Computed values

crystal & space group & case & method & remark & volume [Å³/atom] & experiment \\
\hline
PtCl3I & C2/m & +1.2% biaxial strain in the (001) plane & r²SCAN+D3(BJ) & - & 25.2 & - \\
Ca$_4$Sr$_2$TeSe$_5$ & C2, monoclinic & - & PET-MAD-S 1.6 (machine-learned potential) & - & 28.8 & - \\
ScMo5 & C2/m & at 6 GPa & WC & - & 15.6 & - \\
NbLa$_3$O$_7$ & Cmcm, orthorhombic & - & B3LYP & - & 15.4 & volume = 15.01 Å³/atom (diffraction) \\
ordered Zr$_{0.5}$Hf$_{0.5}$GeO$_4$ & Immm, orthorhombic & 5 GPa & PET-OMat-S (machine-learned potential) & - & 11.1 & - \\
Ca4Pd4ZnHg & C2/m & - & r2SCAN meta-GGA & - & 21.9 & - \\
Cu$_3$Ti & P4/mmm, tetragonal & - & TM & doubtful & 12.9 & - \\
GaRbH$_4$ & F-43m, cubic & - & GAM & - & 18.8 & - \\
Ge2BiSbSe5 & Cm & +1% uniaxial strain along [100] & SevenNet-0 (machine-learned potential) & - & 28.4 & - \\
ordered Al$_{0.25}$Sc$_{0.25}$In$_{0.5}$N & P2/m, monoclinic & - & DFT (PBEsol) & - & 11.2 & - \\
3R-WS2 & R3m & - & GFN1-xTB (tight binding) & doubtful: it relaxed to a cell whose proportions differ from the given one's by over 8% & 16.9 & volume = 17.74 Å³/atom (diffraction) \\
SnAl$_2$Fe$_3$ & P-3m1, trigonal & - & PET-OMat-S (machine-learned potential) & - & 13.0 & - \\